[DFT-PBEsol] Al4 As1 P2 Sb1 in #8 (remark: doubtful): electron effective mass = 0.32 m_e
[PET-OMat-S (machine-learned potential)] Hf3 N6 Nb2 Ti1 in #164, (0001)-plane biaxial strain: +1.5%, cell clamped out of plane: energy relative to the unstrained cell = 9.023 meV/atom, mean in-plane stress, positive in tension = 8.383 GPa
[r2SCAN+rVV10] Co3 Pd1 Si4 in #146: volume = 11.3 Å³/atom
[DFT-PBEsol] Mg2InAl3O8 in R-3m, -4.5% biaxial strain in the (10-10) plane, other dimensions held: mean distance to the nearest neighbour = 1.893 Å, shortest distance from O to its first shell of neighbours = 1.861 Å, longest distance from O to its first shell of neighbours = 2.074 Å
[DFT-r2SCAN] Ag1 Bi1 Cl4, 2D form: ionization potential = 6.46 eV
[DFT-HSE06] Cu2 Ga1 O4 Sc1 in #164: theoretical band gap = 2.50 eV
[BLYP] Ni1 Pt1 Si2 Ti2 in #31, biaxial ε∥ = +0.75%, (010) plane: density of states within about 0.4 eV of the Fermi level = 0.580 states/eV per atom, energy relative to the unstrained cell = 1.535 meV/atom, mean in-plane stress, positive in tension = 2.147 GPa
[DFT-PBEsol] O8 Sn3 Zr1 in #3: mean distance from the Zr site to its 6 nearest neighbours = 2.106 Å
[WC] Au1 Zr2 in #139, fixed CuZr2 cell: density of states within about 0.2 eV of the Fermi level = 0.492 states/eV per atom
[HSE06@PBE] corundum-type gallia, ε_[0001] = -2%, uniaxial: theoretical smallest direct gap = 4.624 eV [observed: unstrained Ga2O3 (α (corundum), R-3c): smallest direct gap = 5.3 eV]
[PET-OMAD-S (machine-learned potential)] Pd1 Pt3 Si4 in #6, biaxial ε∥ = +1.5%, (010) plane: energy relative to the unstrained cell = 3.583 meV/atom, mean in-plane stress, positive in tension = 2.577 GPa
[DFT-PBEsol] Re2 Si1 in #139: elastic constant C13 = 268.9 GPa, elastic constant C33 = 463.6 GPa, elastic constant C44 = 160.9 GPa, Poisson's ratio (Hill average) = 0.298, longitudinal speed of sound in a polycrystal = 5.790 km/s, transverse speed of sound in a polycrystal = 3.104 km/s
[HSE06@PBE] Ge1 O2 Sn1 in #28: theoretical smallest direct gap = 3.084 eV
[DFT-PBE] Rb2TeF6 in Fm-3m (remark: without LO-TO splitting): highest zone-center phonon = 499 cm-1
[AM05] Ba2SrIrO6 in Fm-3m (remark: not the ground state; doubtful: it includes the strain energy of another functional's geometry): formation energy = -2.02 eV/atom
[WC] As2 Nb1 Ta1 in #166 (remark: doubtful: it includes the strain energy of another functional's geometry): formation energy = -0.12 eV/atom
[DFT-PBEsol] cubic perovskite caesium tin bromide: shear modulus (Hill average) = 9.78 GPa, Young's modulus (Hill average) = 25.62 GPa, elastic constant C11 = 53.05 GPa, elastic constant C12 = 7.17 GPa, elastic constant C44 = 5.06 GPa
[DFT-PBEsol] GaS, sheet: lattice constant a = 3.572 Å, mean distance to the nearest neighbour = 2.331 Å, height between the outermost atoms = 4.606 Å, shortest distance from Ga to its first shell of neighbours = 2.331 Å, longest distance from Ga to its first shell of neighbours = 2.433 Å
[Stillinger-Weber (force field)] zinc-blende ZnS in F-43m, +0.75% biaxial strain in the (110) plane: volume = 19.9 Å³/atom [observed: unstrained ZnS (F-43m): volume = 19.09 Å³/atom (diffraction)]
[DFT-PBE] F2 Fe2 O1 S2 Sr2 in #139, non-spin-polarized: lattice constant a = 3.904 Å, lattice constant c = 17.58 Å, density = 5.019 g/cm³, mean distance to the nearest neighbour = 2.288 Å [observed: F2 Fe2 O1 S2 Sr2 (tetragonal layered oxychalcogenide, I4/mmm): a = 4.036, c = 17.991 Å (300 K, neutron powder diffraction)]
[BLYP] H1 N1 Ni2 in #115, pressure: 8 GPa: volume = 8.4 Å³/atom
[DFT-PBE] Au1 Cu2 Sn1 in #38, biaxial ε∥ = +0.5%, (001) plane: lattice constant a = 4.374 Å, lattice constant b = 5.977 Å, lattice constant c = 10.14 Å, density = 11.09 g/cm³, mean distance to the nearest neighbour = 2.718 Å, shortest distance from Sn to its first shell of neighbours = 2.772 Å
[PET-OMat-S (machine-learned potential)] Bi1 Ge2 Li1 P4 in #82 (remark: without LO-TO splitting): highest zone-center phonon = 367 cm-1
[GLLB-SC] Ba2ZrPbO6 in P4/mmm, -1.5% uniaxial strain along [001]: theoretical smallest direct gap = 2.324 eV
[revPBE+D3(BJ)] Al1 As3 B2 in #187, pressure: 2 GPa: theoretical band gap = 0.00 eV
[DFT-PBE] B1 N4 Sc1 Y2 in #8: density = 3.464 g/cm³, mean distance to the nearest neighbour = 1.779 Å, lattice constant a = 11.86 Å, lattice constant b = 3.890 Å, lattice constant c = 7.210 Å, β of the conventional cell = 123.4 °
[PW91] CsCl-type MnZn: magnetic moment = 0.00 μB/atom
[vdW-DF-cx] hexagonal nickel monotelluride, biaxial ε∥ = +1%, (0001) plane: lowest optical phonon at the zone centre (negative if imaginary) = 92.38 cm⁻¹
[HSE06@PBE] Ge5 Si9 in #8, [001]–[010] shear strain: +1.2%: theoretical band gap = 1.05 eV
[GFN1-xTB (tight binding)] Mo2 S4 Se2 W1 in #8, ε_[010] = -0.75%, uniaxial: electron effective mass = 1.00 m_e
[DFT-PBEsol] rock-salt lead monotelluride in #225, ε_[001] = -1.2%, uniaxial: density = 8.462 g/cm³, mean distance to the nearest neighbour = 3.176 Å, shortest distance from Pb to its first shell of neighbours = 3.176 Å, longest distance from Pb to its first shell of neighbours = 3.216 Å, mean transverse strain = 0.039 % [observed: unstrained PbTe (Fm-3m): density = 8.16 g/cm³ (300 K)]
[DFT-PBE] O6 Pb2 Sn1 Zr1 in #99, fixed Pb2ZrTiO6 cell: electron effective mass = 0.35 m_e